DFT results

## potassium iodide [Fm-3m, no. 225]
GGA-PBE results
volume: 46 Å³ per atom
lab value: volume = 44.09 Å³/atom (diffraction)

## YAl3O6 [R3, no. 146], +1.6% axial strain in the [0001] direction
GGA-PBEsol results
volume: 10 Å³ per atom

## ordered WSe0.5Te1.5 [P3m1, no. 156]
rev-vdW-DF2 results
volume: 24 Å³ per atom

## SrCd2Sb2 [P-3m1, no. 164], ε_biax = +2.25% in the (10-10) plane
GGA-PBE results
volume: 32 Å³ per atom
lab value: unstrained SrCd2Sb2 (P-3m1): volume = 30.04 Å³/atom (diffraction)

## SrMnOsO4 [I4mm]
MACE-MPA-0 (machine-learned potential) results
volume: 13 Å³ per atom

## ordered Ba0.5Sr0.5Sb2O6 [P2/m, no. 10], +1.5% axial strain in the [100] direction
GGA-PBEsol results
volume: 15 Å³ per atom

## MgPdF4 [Cmmm], -1% biaxial strain in the (010) plane
PW91 results
volume: 13 Å³ per atom

## cubic perovskite calcium metastannate [Pm-3m, no. 221]
GGA-PBE results
volume: 13 Å³ per atom
lab value: volume = 10.97 Å³/atom (diffraction)

## MgZn5Sb4 [P-42m], at 3 GPa
GGA-PBE results
volume: 25 Å³ per atom

## Sc2LuAlO6 [P-6m2, no. 187], +3% axial strain in the [0001] direction
GGA-PBEsol results
volume: 12 Å³ per atom

## KCr3As5O19 [Cm, no. 8]
PBE+U results
volume: 15 Å³ per atom

## InTaN2O [C2/m, no. 12], pressurized to 6 GPa
PET-OMat-S (machine-learned potential) results
volume: 12 Å³ per atom